First-principles data

Hf4ZrC4 (space group No. 12) by anisotropic Eliashberg theory in r²SCAN -> Tc (anisotropic Eliashberg, r2SCAN) 0.0 K
Er3AlC3 (space group No. 51) by anisotropic Eliashberg theory in r²SCAN -> Tc (anisotropic Eliashberg, r2SCAN) 0.1 K
SmPtGe (space group No. 62) by anisotropic Eliashberg theory in r²SCAN -> Tc (anisotropic Eliashberg, r2SCAN) 1.9 K
Pr5Co2B6 (space group R-3m) by anisotropic Eliashberg theory in r²SCAN -> Tc (anisotropic Eliashberg, r2SCAN) 0.0 K
W3NiB3 (space group No. 63) by anisotropic Eliashberg theory in r²SCAN -> Tc (anisotropic Eliashberg, r2SCAN) 0.0 K
MgAg3 (space group No. 139) by anisotropic Eliashberg theory in r²SCAN -> Tc (anisotropic Eliashberg, r2SCAN) 0.0 K
LaCuSb2 (space group No. 129) by anisotropic Eliashberg theory in r²SCAN -> Tc (anisotropic Eliashberg, r2SCAN) 2.0 K; vs experiment: superconducting temperature = 1 K (by resistivity, magnetisation and heat capacity, on a single crystal)
MgZnGa2 (space group Pnma) by anisotropic Eliashberg theory in r²SCAN -> Tc (anisotropic Eliashberg, r2SCAN) 0.8 K
Cu3TiSe4 (space group No. 215) by anisotropic Eliashberg theory in r²SCAN -> Tc (anisotropic Eliashberg, r2SCAN) 1.8 K
ThGeS (space group No. 139) by anisotropic Eliashberg theory in r²SCAN -> Tc (anisotropic Eliashberg, r2SCAN) 5.6 K
CaNiBN (space group No. 129) by anisotropic Eliashberg theory in r²SCAN -> Tc (anisotropic Eliashberg, r2SCAN) 0.7 K; vs experiment: superconducting temperature = 2.2 K (synthesized at high pressure)
CaZrAs2 (space group No. 166) by anisotropic Eliashberg theory in r²SCAN -> Tc (anisotropic Eliashberg, r2SCAN) 0.0 K
HfTi2Ge (space group No. 63) by anisotropic Eliashberg theory in r²SCAN -> Tc (anisotropic Eliashberg, r2SCAN) 0.3 K
SrPrIr4 (space group F-43m) by anisotropic Eliashberg theory in r²SCAN -> Tc (anisotropic Eliashberg, r2SCAN) 15.0 K
HfTi5N5 (space group No. 12) by anisotropic Eliashberg theory in r²SCAN -> Tc (anisotropic Eliashberg, r2SCAN) 3.5 K
Rh4ZnSi2 (space group No. 123) by anisotropic Eliashberg theory in r²SCAN -> Tc (anisotropic Eliashberg, r2SCAN) 0.0 K